Simulation summary

r2SCAN run on monoclinic La₄MgCo in C2/c finished: main component Vzz of the EFG tensor at Mg = -0.98 ×10²¹ V/m², asymmetry parameter η of the Mg EFG tensor = 0.48, Mg quadrupolar coupling magnitude = 4.73 MHz, Mg NQR frequency ν_NQR (highest line) = 1.36 MHz, main component Vzz of the EFG tensor at Co = -4.94 ×10²¹ V/m², asymmetry parameter η of the Co EFG tensor = 0.07
r2SCAN run on CaBi4Si3O13 in P63 finished: elastic constant C11 = 159 GPa, elastic constant C12 = 44.4 GPa, elastic constant C13 = 49.2 GPa, elastic constant C33 = 142 GPa, elastic constant C44 = 36.2 GPa
r2SCAN+SOC run on monoclinic RbAsSe₃ in P2₁ finished: valence-band spin splitting = 99 meV, spin splitting of the conduction band = 53 meV
r2SCAN run on orthorhombic Cr₂SeS₂ in Immm finished: main component Vzz of the EFG tensor at Cr = -1.01 ×10²¹ V/m², asymmetry parameter η of the Cr EFG tensor = 0.91, Cr quadrupolar coupling magnitude = 3.67 MHz, Cr NQR frequency ν_NQR (highest line) = 2.08 MHz, main component Vzz of the EFG tensor at Se = -18.5 ×10²¹ V/m², asymmetry parameter η of the Se EFG tensor = 0.17
r2SCAN run on HfZrPt4Zn2 in P4/mmm finished: DOS at the Fermi level (SOC included) = 0.06 per eV per atom, cohesive energy Ec including the spin-orbit interaction = 5.34 eV per atom
r2SCAN run on Mg5IrPd4 in P4/mmm finished: Ir 5d orbital occupancy per atom = 8.7, occupied Ir 5d band center relative to the Fermi level = -2.04 eV, Pd 4d orbital occupancy per atom = 9.7, occupied Pd 4d band center relative to the Fermi level = -3.22 eV
r2SCAN shifted to the HSE06 gap run on monoclinic SrCa₂(TeO₃)₃ in P2₁ finished: zero-frequency electronic refractive index = 1.83, ion-clamped dielectric constant = 3.36, n(589 nm) = 1.87, optical birefringence (λ → ∞) = 0.073, birefringence at a wavelength of 589 nm = 0.081, reciprocal dispersive power = 29
r2SCAN+rVV10 shifted to the HSE06 gap run on C21H23NO5S in P1 finished: E_onset (direct absorption, α = 1/μm) = 4.08 eV, theoretical absorption onset energy minus bandgap = 0.02 eV, E_onset (direct absorption, α = 10/μm) = 4.56 eV, coefficient of direct absorption for 589 nm light = 0.00 per μm, ideal PCE at 0.5 μm absorber thickness (direct transitions only) = 0.0 %
r2SCAN run on orthorhombic Mg₃Ni₄As₄ in Immm finished: Ni 3d orbital occupancy per atom = 8.9, occupied Ni 3d band center relative to the Fermi level = -2.10 eV, As 4s orbital occupancy per atom = 1.7, occupied As 4s band center relative to the Fermi level = -12.13 eV, As 4p orbital occupancy per atom = 4.3, occupied As 4p band center relative to the Fermi level = -4.46 eV
r2SCAN run on tetragonal Mg₄In₅ in I4/mmm finished: resistivity–mean free path product along the worst axis = 11.4 ×10⁻¹⁶ Ω m²
r2SCAN run on monoclinic Sc₆AsP₃S₂ in C2/m finished: ε2^inter(0.5 eV) = 2.8, ε2^inter(0.75 eV) = 0.86, ε2^inter(1 eV) = 1.4, ε2^inter(1.25 eV) = 3.1, ε2^inter(1.5 eV) = 4.9, ε2^inter(2 eV) = 6.8
r2SCAN run on La3Fe4Ga4 in I-43m finished: net magnetization = 0.0 μ_B/atom
r2SCAN run on monoclinic MgTa₆C₃S₆ in C2/m finished: N(EF) = 0.23 per eV per atom
r2SCAN+rVV10 shifted to the HSE06 gap run on LaTbNBr3 in C2/m (remark: 4f levels left out) finished: E_onset (direct absorption, α = 1/μm) = 3.49 eV, theoretical absorption onset energy minus bandgap = 0.71 eV, E_onset (direct absorption, α = 10/μm) = 4.08 eV, coefficient of direct absorption for 589 nm light = 0.00 per μm, ideal PCE at 0.5 μm absorber thickness (direct transitions only) = 1.0 %
r2SCAN run on hexagonal TmAgSi in P6̄2m (remark: metallic, and in good metals electrons carry most of the heat) finished: bulk-to-shear modulus ratio = 1.58, longitudinal elastic wave velocity (vl) = 4.60 km s⁻¹, transverse acoustic velocity = 2.69 km s⁻¹, average sound speed v_avg = 2.99 km s⁻¹, T_Debye = 332 K, minimal lattice thermal conductivity (k_min) = 0.77 W/(m K)
r2SCAN+U run on orthorhombic Bi₂NiTeO₈ in Cmmm finished: DOS at the Fermi level (SOC included) = 0.20 per eV per atom
r2SCAN shifted to the HSE06 gap run on orthorhombic K₂NbO₂F₃ in Pnma finished: zero-frequency electronic refractive index = 1.66, ion-clamped dielectric constant = 2.74, n(589 nm) = 1.68, optical birefringence (λ → ∞) = 0.102, birefringence at a wavelength of 589 nm = 0.112, reciprocal dispersive power = 35
r2SCAN run on monoclinic Ca₂CrN₃ in C2/c finished: average volume per atom = 14 Å³ per atom; vs expt.: Ca2CrN3 (P-1): volume 13.78 Å³/atom (173 K, diffraction)
r2SCAN run on Sc2HfCu in P4/mmm finished: Hf quadrupolar coupling magnitude = 55.4 MHz, Hf NQR frequency ν_NQR (highest line) = 11.9 MHz, main component Vzz of the EFG tensor at Cu = -1.58 ×10²¹ V/m², asymmetry parameter η of the Cu EFG tensor = 0.00, Cu quadrupolar coupling magnitude = 8.38 MHz, Cu NQR frequency ν_NQR (highest line) = 4.19 MHz
r2SCAN+U run on YBiCr2O8 in F222 finished: ΔHf = -2.2 eV per atom
r2SCAN run on orthorhombic Mg₂PtO₄ in Imma finished: theoretical smallest same-k valence-to-conduction gap with SOC = 1.64 eV
r2SCAN run on La4Ag3 in I4/mmm finished: average volume per atom = 30 Å³ per atom
r2SCAN run on orthorhombic La₄Cu₃Au in Pmm2 finished: theoretical SOC-corrected band gap = 0.00 eV
r2SCAN run on Eu6OsO12 in R-3, 151Eu Mössbauer spectrum finished: Eu Mössbauer isomer shift with respect to EuF₃ = 0.8 mm/s